pyrite-type SiO2
functional: TPSS
calculated E_g: 4.71 eV
experimental value: SiO2 (P3221): optical gap 8.5 eV (the onset of absorption, not the exciton's peak, at 80 K, by optical absorption, on a single crystal)

hexagonal Cu3 Mo2 Ni3 in P-6m2
functional: PET-OMat-S (machine-learned potential)
remark: without LO-TO splitting
highest-frequency Γ mode without LO–TO splitting: 255 1/cm

hexagonal Co4 Ga2 Sc1 Ta1 in P-6m2
functional: MACE-MPA-0 (machine-learned potential)
arithmetic mean of the Voigt and Reuss shear moduli: 60.09 GPa
VRH-averaged elastic modulus E: 159.3 GPa
elastic constant C11: 250.4 GPa
elastic constant C12: 118.7 GPa
elastic constant C13: 112.6 GPa
elastic constant C33: 195.8 GPa

trigonal Al1 O3 Si1 in P-31m, uniaxial ε_[1-100] = +2%, ε_⊥ = 0
functional: DFT-HSE06
calculated E_g^dir: 6.861 eV
hole effective mass m_h* harmonically averaged over directions: 0.785 mₑ
E(ε) − E(0): 4.942 meV per atom
axial stress under uniaxial loading (tensile positive): 7.238 GPa

C12H10CuN12 in P-1
functional: AK13
maximum spin magnetic moment on a single atom: 0.660 Bohr magnetons

CNAS (Ca3Al3Si2NbO14)
functional: revTPSS
enthalpy of formation: -3.04 eV per atom

tetragonal Al1 La2 O6 Sc1 in I4/m
functional: DFT-PBEsol
volume per atom: 11.9 Å^3/atom

rock-salt ScP
functional: DFT-r2SCAN
a: 5.324 angstrom
density: 3.342 g/cc
average nearest-neighbor distance: 2.662 angstrom
experimental value: a = 5.313 Å (NaCl type, powder), density 3.364 g/cm³ (X-ray)